PET-OMAD-S (machine-learned potential) run on LaRu2P2 (space group I4/mmm) finished: volume = 17.1 Å³ per atom
PET-OMAD-S (machine-learned potential) run on Fe2Si5 (space group P4/mmm, #123), (001) plane strained biaxially by +1.5% finished: volume = 13.2 Å³ per atom
PBEsol run on Pb5SSe2Te2 (space group R3m, #160) finished: volume = 29.7 Å³ per atom
MACE-MPA-0 (machine-learned potential) run on ZrCaC4 (space group P-1, #2) finished: volume = 13.1 Å³ per atom
vdW-DF-C09 run on CsRbH2 (space group P4/mmm) finished: volume = 24.2 Å³ per atom
PBEsol run on vacancy-ordered double perovskite WRb2Cl6 finished: volume = 26.6 Å³ per atom [experiment: volume = 27.42 Å³/atom (293 K, diffraction)]
PBEsol run on Au2ClBr (space group P4/mmm) finished: volume = 19.9 Å³ per atom
r2SCAN run on ZnHgSe2 (space group P3m1, #156), (0001) plane strained biaxially by +1.6% finished: volume = 26.6 Å³ per atom
EAM (force field) run on Al3Cu2Ag (space group P2/m, #10) (remark: doubtful: it relaxed to a cell whose proportions differ from the given one's by over 8%) finished: volume = 15.3 Å³ per atom
SevenNet-0 (machine-learned potential) run on SnGe2Si2 (space group Cm, #8) finished: volume = 24.3 Å³ per atom
LDA run on TaAlCa2O6 (space group I4/m, #87), at a pressure of 12 GPa finished: volume = 10.2 Å³ per atom
vdW-DF run on Ni2SSe (space group R-3m, #166) finished: volume = 15.2 Å³ per atom
PBE run on BiMn (space group P63/mmc, #194), (11-20) plane strained biaxially by -0.75% finished: volume = 23.7 Å³ per atom
PET-OMAD-S (machine-learned potential) run on TiO2 (space group Pca21, #29), at a pressure of 8 GPa finished: volume = 8.9 Å³ per atom [experiment: TiO2 (P42/mnm) at ambient pressure: volume = 10.39 Å³/atom (diffraction)]
GFN1-xTB (tight binding) run on MoSSe (space group P-3m1) (remark: doubtful: it relaxed to a cell whose proportions differ from the given one's by over 8%) finished: volume = 19.0 Å³ per atom
r2SCAN+D3(BJ) run on WTaS2Se2 (space group P-6m2, #187), (0001) plane strained biaxially by -1.5% finished: volume = 19.5 Å³ per atom
MACE-MPA-0 (machine-learned potential) run on Fe3NdB4 (space group Pm, #6) finished: volume = 10.7 Å³ per atom
r2SCAN run on 4H-Ge (space group P63/mmc) finished: volume = 22.9 Å³ per atom [experiment: Ge (Fd-3m): volume = 22.64 Å³/atom (298 K, diffraction)]
PET-OMAD-S (machine-learned potential) run on YScN2 (space group C2/m, #12) finished: volume = 12.8 Å³ per atom
r2SCAN run on Zr2LaNaO6 (space group Pmma, #51), ordered, space group Pmma, 33% unlike pairs finished: volume = 13.5 Å³ per atom
PET-MAD-S 1.6 (machine-learned potential) run on B32 TlNa finished: volume = 26.3 Å³ per atom [experiment: volume = 26.19 Å³/atom (diffraction)]
PBEsol run on Al2LuScO6 (space group I-42m, #121) finished: volume = 9.6 Å³ per atom
PBEsol run on Cu4Co3 (space group R-3m, #166) finished: volume = 10.9 Å³ per atom
rigid-ion Morse (force field) run on SnSi2O6 (space group C2), -3% uniaxial strain along [100] finished: volume = 14.5 Å³ per atom